Computed values

GaB3N2P2, free-standing 2D crystal, +1% uniaxial strain in its plane, at right angles to a shortest lattice vector; DFT-r2SCAN (remark: doubtful); electron affinity χ 3.4 eV
AlTi2O5 (Cmcm); DFT-HSE06; calculated electronic band gap 0.0 eV
Zn6AgSc (Amm2); PET-OMat-S (machine-learned potential); vt (polycrystal) 1.458 km/s; Debye temperature (elastic) 193.9 K
Cd2HgSeTe2 (Imm2); DFT-r2SCAN; formation energy -0.3 eV per atom
PuRu (Pm-3m); PBEsol+SOC (remark: doubtful); net magnetic moment μ 1.9 μB per atom
Ta2PbBaSe6 (P4/mmm); MACE-MPA-0 (machine-learned potential); lowest optical phonon frequency at Γ (imaginary shown as negative) -71.63 cm^-1
Co2TiZr (Fm-3m), -1.6% biaxial strain in the (111) plane; N12; net magnetic moment μ 0.2 μB per atom
CdAg2GeSeTe3 (Ama2); DFT-HSE06 (remark: doubtful: it includes the strain energy of another functional's geometry); energy relative to the Cm ordering with 50% unlike pairs 4.699 meV atom⁻¹
Cs2CuMnI5Cl (Fmm2), spins 120° spiral; DFT-HSE06; largest on-site spin moment 4.202 μ_B; energy relative to the solution from a ferromagnetic initial guess 4.570 meV per Mn atom
Ca5In4Al (P4/mmm), on the lattice of Ca5Mg4Al; DFT-r2SCAN; elastic stiffness constant C33 38.03 GPa; elastic stiffness constant C44 31.77 GPa; Poisson's ratio (Voigt–Reuss–Hill average) 0.215; isotropic aggregate VP 3.714 km/s; vt (polycrystal) 2.238 km/s; Debye temperature (elastic) 236.9 K
AgWZr2 (P4/mmm); MACE-MPA-0 (machine-learned potential) (remark: without LO-TO splitting); highest-frequency Γ mode without LO–TO splitting 177 cm^-1
Al2IrCoBe8 (P-4m2); LAK; electron effective mass m* 0.38 m₀
Zn4SSe2Te (I-42m); DFT-PBEsol; atomic volume 23 Å^3/atom
CP2OSe2 (P212121); rev-vdW-DF2 (remark: doubtful); directionally averaged hole effective mass (harmonic mean) 4.598 m₀
CdZnPbHgS4 (Cm); DFT-PBEsol; calculated electronic band gap 1.2 eV
3R-cuprous aluminate, +1% uniaxial strain along [0001]; DFT-PBEsol; atomic volume 10 Å^3/atom; vs measured: unstrained CuAlO2 (R-3m): volume = 10.04 Å³/atom (diffraction)
C10H12P2O4 (P-1); HSE06+D3 (remark: doubtful); directionally averaged hole effective mass (harmonic mean) 2.538 m₀
Ni4PdTi (F-43m), +1.2% uniaxial strain along [001]; DFT-r2SCAN; atomic volume 12 Å^3/atom
CTe2 (P42/mnm); HSE06+D3 (remark: doubtful: two programs disagree under rVV10); average nearest-neighbor distance 1.896 angstrom; length of lattice vector c 4.843 angstrom; mean first-shell distance at the Te site 1.896 angstrom
C4H5BrN2O (P-1); r2SCANh; calculated electronic band gap 5.0 eV
Sn2Rh (Cmce), +1% uniaxial strain along [100]; HSE12; calculated electronic band gap 0.0 eV; vs measured: unstrained Sn2Rh (C16, I4/mcm): band gap = 0 eV (a metal, no gap)
WRuO4 (Cmmm); DFT-r2SCAN; a-axis lattice constant 6.765 angstrom; lattice constant b 6.859 angstrom; length of lattice vector c 2.826 angstrom; ρ_calc 8.839 g cm⁻³; average nearest-neighbor distance 1.962 angstrom
Fe4STe3 (P4mm), +4.5% biaxial strain in the (001) plane; rev-vdW-DF2; a-axis lattice constant 3.798 angstrom; length of lattice vector c 11.70 angstrom; ρ_calc 6.280 g cm⁻³; average nearest-neighbor distance 2.415 angstrom; minimum first-shell coordination distance d_min of Te 2.490 angstrom; longest Te bond length in the first coordination shell 2.585 angstrom
CaSr4O5 (I4/m); DFT-PBEsol; B0 97 GPa